Ruddlesden-Popper PbBa2O4(001) slab, 20.1 Å thick | revPBE+D3(BJ) | E_vac − E_VBM: 3.77 eV
orthorhombic TiGeSi(010) slab (#43), 8.6 Å thick | WC | work function Φ: 3.88 eV
monoclinic AgP2(001) slab (#14), 10.9 Å thick | HSE06@PBE (remark: doubtful: the step to a band edge, which was taken from another method's bands, may not hold here) | E_vac − E_VBM: 5.49 eV
tetragonal InCo2Zr2(100) slab (#127), 3.5 Å thick | PBEsol | mean nearest-neighbor separation: 2.424 Å | extent of the slab's atomic coordinates along the surface normal: 2.382 Å | separation of the closest pair of atoms: 2.402 Å
Sn4S5Te3 (R3m) | PBE | second-order elastic constant C33: 51.39 GPa | second-order elastic constant C44: 13.22 GPa | highest Γ-point phonon frequency of the simulation cell: 286.1 cm^-1 | Poisson's ratio (Voigt–Reuss–Hill average): 0.349 | polycrystalline longitudinal elastic wave velocity vl: 2.976 km/s | polycrystalline shear wave velocity: 1.434 km/s
monoclinic ordered Ge0.5Si0.5O2 (#9) | HSE06@PBE | computed min. direct gap: 6.216 eV
In4ScAlAs5N (P3m1) | PBEsol | volume: 24.9 Å^3/atom
trigonal Cd2MgO3(11-20) slab (#156), 6.9 Å thick | RPBE (remark: doubtful: it includes the strain energy of another functional's geometry) | E_surf: 0.81 J m⁻²
Bi2MnTe4, neutral Mn-site vacancy in a sheet, supercell of 28 atoms at an in-plane biaxial strain of +0.8% | PBEsol | net spin magnetic moment per cell: 13 μ_B | largest local magnetic moment (spin contribution): 3.790 μ_B
zinc-blende HgTe | PBEsol | volume: 34.8 Å^3/atom [lab value: volume 33.70 Å³/atom (diffraction)]
Ag2Ga2S3Te (P1) | PBE | lattice constant a: 5.845 Å | b-axis length: 6.048 Å | c: 6.829 Å | theoretical density: 4.960 g/cm³ | mean nearest-neighbor separation: 2.425 Å | average distance between Te and its 4 nearest neighbours: 2.701 Å
tetragonal NiFe2Mn(110) slab (#123), 3.4 Å thick | PET-OMat-S (machine-learned potential) | E_surf: 2.47 J m⁻²
cubic Sc2CdO4 (#227), neutral antisite Sc on the Cd sublattice, 28-atom host supercell | r2SCAN (remark: doubtful) | net spin magnetic moment per cell: 0.182 μ_B | largest local magnetic moment (spin contribution): 0.026 μ_B
monoclinic ordered Zr0.5Ti0.5GeSi (#5) | PBE | electronic density of states near the Fermi level (within about 0.2 eV): 0.361 states/eV per atom
A7 P (#166) | LDA (remark: doubtful: differences from other cells or methods may come from unequal k-meshes, smearings or other settings) | bulk modulus: 69 GPa [lab value: bulk modulus 46 GPa (rhombohedral, powder, high-pressure phase, extrapolated to zero pressure, diamond anvil XRD)]
ordered PtSe1.75Te0.25, two-dimensional (2D) nanosheet | r2SCAN (remark: doubtful) | E_vac − E_VBM: 5.19 eV
In2AlP2As (P3m1), (11-20) surface, 8.3 Å film | rev-vdW-DF2 | E_vac − E_VBM: 5.48 eV
tetragonal Bi2O2S(100) slab (#139), 5.7 Å thick | PBEsol | E_surf: 0.90 J m⁻²
orthorhombic ordered TiGa0.5Al0.5 (#47) | RPBE | electronic density of states near the Fermi level (within about 0.2 eV): 0.829 states/eV per atom
AgCuNiSn (Pmn21), (100) surface, 4.5 Å film | r2SCAN | work function Φ: 4.31 eV
FeB-type YNi (Pnma), (010) surface, 6.1 Å film | PBE | work function Φ: 3.43 eV
trigonal ordered W0.5Mo0.5S0.5Te1.5 (#156), neutral interstitial Cu atom, 24-atom host supercell | rVV10 | largest displacement magnitude among host-lattice atoms: 0.075 Å
monoclinic ordered Al0.75In0.25P0.25As0.75 (#6) | PBEsol | theoretical density: 4.007 g/cm³ | mean nearest-neighbor separation: 2.436 Å | lattice constant a: 6.648 Å | b-axis length: 4.033 Å | c: 6.978 Å | cell angle beta (conventional cell): 90.04 °
alpha-GeSe (Pnma), sheet, 3 layers | r2SCAN | E_vac − E_VBM: 4.72 eV [lab value: GeSe (orthorhombic (GeS-type, Pnma)): ionisation energy 5.47 eV (photoemission)]